Simulation summary

Compound; Symmetry; Case; Method; Remark; Result; measured
Ag6LuY; #166; -; SevenNet-l3i5 (machine-learned potential); -; "elastic stiffness c11 95.31 GPa; elastic stiffness c12 62.50 GPa; elastic stiffness c13 57.97 GPa; elastic stiffness c33 87.51 GPa; elastic stiffness c44 5.34 GPa"; -
As2B3In2N3; #160; at 1.5 GPa; r²SCAN+rVV10; -; "length of lattice vector a 2.997 Å; c-axis lattice parameter 48.79 Å; ρ_calc 5.957 g/cm³; mean NN distance 1.814 Å; minimum distance from B to its nearest neighbors 1.497 Å; maximum first-shell bond length around boron 1.810 Å"; -
SrTiO3 (strontium titanate); #38; -; PBEsol; -; energy relative to the P4mm phase 0.05 meV atom⁻¹; -
ZrCl4; P2/c; at 1.5 GPa; PBE+D3(BJ); -; average volume per atom 25.0 Å^3/atom; ZrCl4 (P2/c) at ambient pressure: volume = 27.82 Å³/atom (diffraction)
MoSe8W3; #44; -0.75% biaxial strain in the (010) plane; GFN1-xTB (tight binding); -; calculated direct gap Eg,dir 1.421 eV; -
infinite-layer CaCoO2; #123; +2% uniaxial strain along [100]; PBE; -; average volume per atom 11.8 Å^3/atom; -
Zn5S4Se; I-4m2; -; PBEsol+D3(BJ); -; calculated band gap 2.14 eV; -
InSb; Pa-3; -; CHGNet 0.3.0 (machine-learned potential); -; average volume per atom 33.7 Å^3/atom; InSb (F-43m): volume = 33.85 Å³/atom (diffraction)
O6PbSrTiZr; #25; +3% uniaxial strain along [001], other dimensions held; HSE06; -; calculated direct gap Eg,dir 4.338 eV; -
Ge2PdPt; #26; -; PBEsol; -; electronic DOS in a window of about ±0.2 eV centered on the Fermi energy 0.279 states/eV per atom; -
Ag5Al5Cu2; #156; +1.5% shear strain between [1-100] and [11-20]; optB88-vdW; -; shearing stress 0.160 GPa; -
PbTiO3 (lead titanate); #99; -; r²SCAN+SOC; doubtful; electron effective mass 0.95 mₑ; -